Simulation summary

Within DFT (r2SCAN), LiAlSnS4 (space group I-4, No. 82) is found to have an atomic volume of 23.4 A^3/atom.
Within hybrid DFT (HSE06), Zn4TeO7 (space group F-43m, No. 216) is found to have a net magnetization of 0.00 Bohr magnetons per atom.
Within DFT (PBE), Sc3N2H2 (space group R-3m, No. 166) is found to have an atomic volume of 10.3 A^3/atom.
AcB6 (space group P6/mmm, No. 191) was studied in DFT (r2SCAN), where its transparency bandwidth above the lowest plasmon energy equals 0.68 eV, its bandwidth of hyperbolic dispersion equals 0.00 eV, its metric chroma (C*) equals 21, its L* equals 44, its redness (a*) equals -5 and its b* equals -21.
In experiments on CuInS2 (I-42d), the thermal conductivity is 0.037 W/(cm K) (chalcopyrite). chalcopyrite CuInS2 (space group I-42d) was studied in Boltzmann equation in r2SCAN, where its average κL (r2SCAN, 300 K) equals 9 W/(m K).
CeCl2F6 (space group Immm) was studied in hybrid DFT (HSE06), where its theoretical direct gap Eg^dir equals 2.08 eV.
Ti2Ta2CuGe (space group F222, No. 22) was studied in DFT (r2SCAN), where its formation energy from the elements equals -0.29 eV atom⁻¹.
Within hybrid DFT (HSE06), IrSbAs (space group P21/c) is found to have a theoretical direct gap Eg^dir of 1.01 eV.
Ti5Pb3O (space group P63/mcm, No. 193) was studied in DFT (r2SCAN), where its theoretical density equals 9.22 g/cm3, its energy relative to the most stable decomposition products equals 86 meV atom⁻¹, its cohesive energy equals 4.52 eV atom⁻¹ and its Fermi-level density of states equals 0.67 per eV per atom.
Within the Bethe-Salpeter equation (on r2SCAN's bands), antimony oxybromide (space group C2/m, No. 12) is found to have a BSE-calculated electron–hole binding energy of the lowest-lying spin-singlet exciton of 0.291 eV and an energy separation from S1 to the first bright excitonic state of 0.000 meV.
Within r2SCAN+rVV10, K5(CN2)2(N3) (space group I4/mmm, No. 139) is found to have an atomic volume of 17.5 A^3/atom.
barium thioaluminate (space group Cccm, No. 66) was studied in DFT (r2SCAN), where its theoretical density equals 2.94 g/cm3, its energy relative to the most stable decomposition products equals -44 meV atom⁻¹ and its cohesive energy equals 4.74 eV atom⁻¹.
Sn2AsSe (space group R-3m) was studied in DFT (r2SCAN), where its net magnetization equals 0.00 Bohr magnetons per atom.
MgZr2RuH4 (space group P4/mmm, No. 123) was studied in DFT (PBEsol), where its net magnetization equals 0.00 Bohr magnetons per atom.
MoAlSi (space group P3212, No. 153) was studied in DFT (r2SCAN), where its atomic volume equals 14.2 A^3/atom.
As measured, ZnSb2O3Cl2 (Pnma) has a volume of 19.29 Å³/atom (298 K, diffraction). ZnSb2O3Cl2 (space group Pnma, No. 62) was studied in optB86b-vdW, where its atomic volume equals 19.2 A^3/atom.
ZrW3Tc4 (space group Im-3m, No. 229) was studied in anisotropic Eliashberg theory in PBEsol, where its Tc (aniso. Eliashberg) equals 6.0 K.
Within r2SCAN+rVV10, Tl3IBr2 (space group Cmcm) is found to have a net magnetization of 0.00 Bohr magnetons per atom.
Within r2SCAN+rVV10, BiAlBr6 (space group P-1, No. 2) is found to have a highest ²⁰⁹Bi NQR frequency of 75.9 MHz.
CdI2-type platinum dioxide was studied in r2SCAN+D4, where its net magnetization equals 0.00 Bohr magnetons per atom.
MgTlAs (space group R-3m, No. 166) was studied in r2SCAN+rVV10, where its theoretical density equals 6.38 g/cm3, its energy relative to the most stable decomposition products equals 8 meV atom⁻¹, its cohesive energy equals 2.85 eV atom⁻¹ and its Fermi-level density of states equals 0.055 per eV per atom.
Within DFT (r2SCAN), Mg4V3O10(AsO4) (space group Cm, No. 8) is found to have a formation energy from the elements of -2.59 eV atom⁻¹.
Within DFT (r2SCAN), CsAgMoO4 (space group I-4, No. 82) is found to have a formation energy from the elements of -1.79 eV atom⁻¹.
Mg2TiSiO6 (space group R-3, No. 148) was studied in hybrid DFT (HSE06), where its high-frequency dielectric constant equals 3.54, its frequency of the softest optical mode at the Brillouin-zone center equals 146 cm⁻¹ and its maximum zone-center phonon frequency with LO-TO splitting equals 905 cm⁻¹.